DFT results

Zr₃TaO₃NS₄ [P2₁] by r2SCAN -> incompressibility 151 GPa
Sc₂O₃ [C2/m], spin polarisation off by r2SCAN -> mass per unit volume 3.81 g/cc, atomisation energy per atom 7.09 eV/atom [lab value: Sc2O3 (Ia-3): cohesive energy = 7.03 eV per atom (with the zero-point motion left in, extrapolated to 0 K, from enthalpies of formation and atomisation); Sc2O3 (body-centred cubic, Ia-3): density = 3.864 g/cm³]
MgCd7Te8 [F-43m] by r2SCAN+rVV10 -> atomic volume 34 A^3/atom
HfTaSb [Pnma] by r2SCAN -> formation energy from the elements -0.4 eV/atom
CsZnInAs2 [C2/m] by AMSET (on HSE06's bands) -> photodiode electron mobility μn 55.6 cm²/(V s), hole mobility in the photodiode 26.2 cm²/(V s)
Ca₂Ti₃N₅ [R3̄m], double counting: following, bands: r2scan, kelvin: 600, wavelength: 5000 by r2SCAN+DMFT at 600 K with no U on the anions, paramagnetic, from the conductivity under 0.5 eV -> DMFT plasma frequency from the optical conductivity below 0.5 eV 2.75 eV
V₄NiB₄ (010) surface [Immm] by r2SCAN -> E_surf 3.0 J/m^2
AlGe₂Si₂As [Pmn2₁] by r2SCAN+rVV10 -> atomic volume 22 A^3/atom
CrHf2Ge2TaN8 [P2221] by r2SCAN -> formation energy from the elements -1.0 eV/atom
TiW₂Tc [Pmma] by r2SCAN -> mass per unit volume 13.82 g/cc, decomposition energy (negative if stable) 34 meV per atom, atomisation energy per atom 6.99 eV/atom, Fermi-level density of states 0.46 per eV per atom
Sr₃AgHBrF₃ [Imm2] by HSE06 (remark: or more) -> HSE06-calculated hole mass mh along the highest-mass direction 50 m₀, minimum vertical separation between the two highest valence bands near the VBM (HSE06) 3.00 eV
Y₂Os₃Cu [R3̄m] by r2SCAN -> atomic volume 17 A^3/atom
ε-Bi₂O₃ by r2SCAN+rVV10 -> incompressibility 36 GPa [lab value: Bi2O3 (alpha, monoclinic, P21/c): bulk modulus = 85.4 GPa (powder, 300 K, high-pressure synchrotron XRD)]
NaSrCa₂Nb₄O₁₂ [Pm] by r2SCAN -> width of the transparency window above the lowest plasmon 2.61 eV, width of the hyperbolic energy window 0.00 eV, C*ab 45, lightness L* 25, redness (a*) 45, CIELAB b* -4
Mo₂CS₂ [R3̄m] by r2SCAN+rVV10 -> incompressibility 85 GPa
Nb2MoSe [P4/nmm] by PBEsol -> electron-phonon-coupling-weighted log-average phonon energy 16.2 meV, London magnetic penetration depth of the defect-free crystal 77 nm, intrinsic coherence length ξ0 35 nm, relative spread of the superconducting gap Δk across the Fermi surface 83 %, product λ⟨ω²⟩ of EPC constant and mean square phonon frequency 295 meV²
BiFeO₃ [Cc] by r2SCAN+U -> mass per unit volume 7.65 g/cc, decomposition energy (negative if stable) 7 meV per atom [lab value: BiFeO3 (R3c): density = 8.4 g/cm³]
SrCN2 [Pnnm] by r2SCAN+rVV10 -> atomic volume 17 A^3/atom [lab value: SrCN2 (R-3m): volume = 17.12 Å³/atom (293 K, diffraction)]
Cu3Ge15O26 [Pm], (001) surface by PBEsol -> E_surf 0.4 J/m^2
V₂Ga₅ [P4/mbm] by r2SCAN -> G 84 GPa, tensile modulus 201 GPa
Ca₂Cu₃Zn₈Al₆ (100) surface [P1̄] by r2SCAN -> E_surf 1.1 J/m^2
RhMoO4 [Cmmm] by r2SCAN+U -> mass per unit volume 6.70 g/cc, decomposition energy (negative if stable) -12 meV per atom, Fermi-level density of states 0.13 per eV per atom
LiAlF₄ (100) surface [P2₁/c] by r2SCAN+rVV10 -> E_surf 0.8 J/m^2
TaReSi4 [P4/mmm] by r2SCAN -> formation energy from the elements -0.3 eV/atom
NiCoO₂ [P2₁/m] by r2SCAN -> highest magnetic moment on any atom 0.80 Bohr magnetons, magnetisation μ0M 0.00 T, energetic preference for ferromagnetism over the lowest-lying alternative ordering -13 meV per magnetic atom
Au₁₀Ga₂Al₃₃N₃₅ (0001) surface [P3m1] by PBEsol -> E_surf 1.0 J/m^2
YbTc2 [P63/mmc] by PBEsol -> atomic volume 17 A^3/atom
MoB₂O₆ (021) surface [C2] by r2SCAN (remark: perhaps lowered by a distortion) -> E_surf 0.3 J/m^2
ScHf₂NbN₄ [Cmmm] by r2SCAN -> mass per unit volume 10.15 g/cc, decomposition energy (negative if stable) 64 meV per atom, atomisation energy per atom 7.12 eV/atom, Fermi-level density of states 0.30 per eV per atom
Nb₂O₃F₃ [R3̄m] by r2SCAN+rVV10 -> mass per unit volume 3.89 g/cc, decomposition energy (negative if stable) -17 meV per atom, atomisation energy per atom 6.24 eV/atom, Fermi-level density of states 0.31 per eV per atom
TlAgTe (201) surface [Pnma] by r2SCAN+rVV10 -> E_surf 0.4 J/m^2
Ta5Se8 [C2/m], gap: HSE06 by r2SCAN+rVV10, with independent particles -> thickness for OD 3 at 193 nm 45 nm, n (film, λ = 193 nm) 2.34, extinction coefficient k of the film at 193 nm 2.28